Calculated properties

Q: What does r2SCAN+rVV10 give for Na2TcI6 (space group R-3)?
A: The E_f is -0.74 eV atom⁻¹.

Q: What does r2SCAN+rVV10 give for orthorhombic KBeF3 (space group Pbcm)?
A: The volume per atom is 12.6 A^3/atom.

Task: estimate the DD-RSH-CAM result for rhombohedral LiCaH3 (space group R-3c).
Answer: computed excess of the smallest direct bandgap over the fundamental bandgap at the DD-RSH-CAM level 0.03 eV

Task: estimate the r2SCAN result for SnIF (space group P4/nmm).
Answer: E_f -1.40 eV atom⁻¹

Q: What does r2SCAN give for tetragonal Y2Os2Al2B (space group I4/mmm)?
A: The volume per atom is 18.6 A^3/atom.

Q: What does PBE give for orthorhombic Ti3Nb3Sn2 (space group C222_1)?
A: The total magnetic moment per atom is 0.00 μB per atom.

Q: What does r2SCAN+U give for Ba2NiTeO6 (space group R-3m)?
A: The theoretical density is 6.61 g/cm^3 and the decomposition energy ΔEd (compound minus competing phases) is -44 meV per atom.

Q: What does HSE06 give for tetragonal AuP (space group I4_1/acd)?
A: The computed electronic band gap is 0.37 eV.

Task: estimate the PBE result for Cs2HgSnS4 (space group Fddd).
Answer: total magnetic moment per atom 0.00 μB per atom

Q: What does PBE give for triclinic MgMn2Ti2O8 (space group P-1)?
A: The theoretical density is 3.77 g/cm^3 and the energy of cohesion is 5.73 eV atom⁻¹.

Task: estimate the r2SCAN+U result for cubic Li3VO4 (space group P-43m).
Answer: volume per atom 10.5 A^3/atom
When Li3VO4 (Pmn21) is measured, the volume is 10.65 Å³/atom (diffraction).

Q: What does r2SCAN+rVV10 give for LaOSe (space group I41/acd)?
A: The theoretical density is 6.24 g/cm^3, the decomposition energy ΔEd (compound minus competing phases) is 25 meV per atom and the energy of cohesion is 6.13 eV atom⁻¹.

Task: estimate the r2SCAN result for CaC2-II (space group C2/c).
Answer: volume per atom 16.2 A^3/atom
Experimentally, CaC2 (P-1) has a volume of 16.32 Å³/atom (diffraction).

Q: What does PBE give for rhombohedral DySCl (space group R-3m)?
A: The E_f is -2.11 eV atom⁻¹.

Task: estimate the r2SCAN+rVV10 result for trigonal Tl2MnTeO6 (space group P-31c).
Answer: maximum atomic magnetic moment μ_max 2.49 μB, magnetic polarization J 0.00 T and energetic preference for ferromagnetism over the lowest-lying alternative ordering -5 meV per magnetic atom

Task: estimate the r2SCAN result for NbBeSi (space group P63/mmc).
Answer: volume per atom 12.9 A^3/atom

Task: estimate the r2SCAN result for trigonal NaGeReO6 (space group P312).
Answer: total magnetic moment per atom 0.00 μB per atom

Q: What does r2SCAN+U give for cubic RbCo2F6 (space group F-43m)?
A: The decomposition energy ΔEd (compound minus competing phases) is 55 meV per atom.

Q: What does r2SCANh give for triclinic Lu3TaO7 (space group P-1)?
A: The computed electronic band gap is 4.73 eV.

Task: estimate the r2SCAN result for trigonal CdSb2O6 (space group P-31m).
Answer: electronic contribution to the dielectric constant from r2SCAN 3.83

Q: What does r2SCAN+rVV10 give for orthorhombic Cs3Lu5Sb6 (space group F222)?
A: The total magnetic moment per atom is 0.00 μB per atom.

Q: What does r2SCAN give for cubic MnPt6Cu (space group Fm-3m)?
A: The magnetic polarization J is 0.00 T and the magnitude of the spin polarisation P at the Fermi energy is 0.0 %.

Q: What does r2SCAN give for Ta2CH2 (space group P-3m1)?
A: The bulk modulus is 232 GPa.

Q: What does HSE06 give for tetragonal K2HgSiTe4 (space group I-42m)?
A: The volume per atom is 34.0 A^3/atom.